Computed values

When L11 PtCu [R-3m] (+4.5% biaxial strain in the (11-20) plane, other dimensions held) is calculated with r²SCAN, the calculated band-gap energy is 0.0 eV.
When ZnSeF [C2] (+2.4% biaxial strain in the (001) plane, other dimensions held) is calculated with GGA-PBEsol, the lowest optical phonon frequency at Γ (imaginary shown as negative) is 50.44 cm⁻¹.
We ran optPBE-vdW on Cs2PdH4 [P42/mnm] (+1.2% uniaxial strain along [001]) and found that its energy relative to the unstrained structure is 0.075 meV/atom and its uniaxial stress σ (positive in tension) is 0.151 GPa.
We ran GW (G0W0@HSE06) on NaAgF6 [R-3] (under uniaxial strain of +2% in the [1-100] direction, other dimensions fixed) and found that its calculated band-gap energy is 6.1 eV.
When ZrPt2S2Se4 [C2/m] is calculated with HSE, the effective mass of electrons is 0.78 m_e.
We ran r²SCAN on BiAlF6 [R-3] (external pressure of 4 GPa) and found that its lowest optical phonon frequency at Γ (imaginary shown as negative) is 110.4 cm⁻¹.
When Ca3Mg2Cu2As4 [P-3m1] (with the lattice vectors of Sr3Mg2Cu2As4) is calculated with GGA-PBEsol, the calculated minimum vertical band gap is 0.199 eV.
When Zr3Rh2In3 [P-62m] is calculated with GGA-PBEsol, the bulk resistivity at room temperature is 30 μΩ-cm.
We ran TASK on KNa2CaH5 [Immm] (remark: doubtful) and found that its hole effective mass (harmonic mean over directions) is 1.743 m_e.
When Ga4Al2PSb5 [P3m1] is calculated with r²SCAN (remark: without LO-TO splitting), the highest optical phonon frequency at Γ is 347 cm⁻¹.
When tetragonal WO3 [P4/ncc] (+2% biaxial strain parallel to (001)) is calculated with HISS, the mean atomic volume is 14 Å³ per atom. Experimentally, unstrained WO3 (P4/ncc) has a volume of 13.74 Å³/atom (diffraction).
We ran rMGGAC on Hf2RhAu [P4/mmm] and found that its near-Fermi-level density of states (DOS, window half-width ≈ 0.2 eV) is 0.827 states/eV per atom and its Fermi velocity averaged over the Fermi surface is 4.585 10⁵ m/s.
We ran BLYP on TiMoIr3Co3 [P-4m2] and found that its near-Fermi-level density of states (DOS, window half-width ≈ 0.2 eV) is 0.759 states/eV per atom.
When LuTiSn [P4/nmm] is calculated with MACE-MPA-0 (machine-learned potential), the polycrystalline shear modulus in the Voigt-Reuss-Hill approximation is 37.53 GPa, the polycrystalline Young's modulus (Hill) is 96.45 GPa, the c11 is 114.0 GPa, the c12 is 69.74 GPa, the c13 is 41.33 GPa and the c33 is 139.8 GPa.
We ran revM11 on ZrGeO4 [Cmmm] (-2.25% biaxial strain in the (010) plane) and found that its calculated minimum vertical band gap is 9.203 eV.
When ordered In0.2Ga0.8As [R3m] is calculated with PET-OMat-S (machine-learned potential), the lowest optical phonon frequency at Γ (imaginary shown as negative) is 35.35 cm⁻¹.
When KN3 [R-3m] is calculated with r²SCAN, the mean atomic volume is 20 Å³ per atom. As measured, KN3 (I4/mcm) has a volume of 16.62 Å³/atom (diffraction).
When Ti6WMoC4 [R3m] is calculated with HSE03+SOC, the mean atomic volume is 13 Å³ per atom.
We ran HSE on K3ZnF6 [P-1] (remark: doubtful: a missing or small moment may come from starting with too little spin, or none) and found that its calculated band-gap energy is 0.0 eV.
When LiNbO3-type ZnGeO3 [R3c] is calculated with r2SCAN+D3(BJ)-ATM, the maximum phonon frequency at Γ (simulation cell) is 758.2 cm⁻¹.
When Ta2TiMoSi4 [Pmm2] is calculated with PET-OMAD-S (machine-learned potential), the polycrystalline shear modulus in the Voigt-Reuss-Hill approximation is 56.75 GPa, the polycrystalline Young's modulus (Hill) is 153.9 GPa, the Hill-averaged Poisson ratio is 0.356, the aggregate compressional wave velocity VP is 5.444 km s⁻¹, the transverse wave speed cT in a polycrystalline solid is 2.576 km s⁻¹ and the elastic Debye temperature θD is 349.9 K.
When Pt3ZnGa2 [P4/mmm] is calculated with N12, the near-Fermi-level density of states (DOS, window half-width ≈ 0.2 eV) is 0.299 states/eV per atom.
When FePSe [Pmn21] is calculated with MACE-MPA-0 (machine-learned potential) (remark: doubtful: it relaxed to a cell whose proportions differ from the given one's by over 8%), the mean atomic volume is 14 Å³ per atom.
We ran r²SCAN on ZnSnP2 [P-4m2] and found that its mean phonon thermal conductivity κph at a temperature of 300 K is 46.45 W/m·K, its basal-plane (⊥ c) lattice thermal conductivity at room temperature is 47.77 W/m·K, its κL along the c axis at room temperature is 43.82 W/m·K and its directionally averaged lattice thermal conductivity at room temperature without isotope scattering is 55.23 W/m·K. When ZnSnP2 (I-42d) is measured, the thermal conductivity is 4.2 W/(m K) (polycrystal, 300 K, flash thermal diffusivity).
We ran SevenNet-0 (machine-learned potential) on TaNb3C2N2 [P3m1] and found that its lowest optical phonon frequency at Γ (imaginary shown as negative) is 73.35 cm⁻¹.
We ran r²SCAN on Be2HgZnSe4 [Cm] and found that its lattice parameter a is 13.15 Å, its unit cell dimension b is 3.892 Å, its cell length c is 6.785 Å, its D_calc is 5.821 g/cm^3, its mean nearest-neighbour (NN) spacing is 2.311 Å and its interaxial angle β in the conventional cell is 99.72 degrees.
When Hf4VRu [P4/mmm] is calculated with GGA-PBEsol (remark: not the ground state), the magnetic moment is 0.4 μB per atom.
We ran GGA-PBEsol on Zr2GaN [R-3m] and found that its near-Fermi-level density of states (DOS, window half-width ≈ 0.2 eV) is 0.386 states/eV per atom, its Fermi velocity averaged over the Fermi surface is 4.510 10⁵ m/s, its polycrystalline shear modulus in the Voigt-Reuss-Hill approximation is 83.70 GPa, its polycrystalline Young's modulus (Hill) is 212.6 GPa, its c11 is 284.2 GPa and its c12 is 75.39 GPa.
When WSTe [R3m] (-1% biaxial strain parallel to (0001)) is calculated with rVV10 (remark: without LO-TO splitting), the highest optical phonon frequency at Γ is 383 cm⁻¹.
We ran GGA-PBEsol on BaMnSO [P21/m] and found that its mean atomic volume is 19 Å³ per atom.
When Hf2ZrGa3 [Cmmm] (+0.75% biaxial strain in the (001) plane) is calculated with r²SCAN, the maximum distance from Zr to its first-shell neighbors is 3.036 Å and the εzz (z normal to the (001) plane) is -0.705 %.
We ran r²SCAN on CaAuZn2Ge [I4mm] and found that its lattice parameter a is 4.162 Å, its cell length c is 11.12 Å, its D_calc is 7.591 g/cm^3 and its mean nearest-neighbour (NN) spacing is 2.664 Å.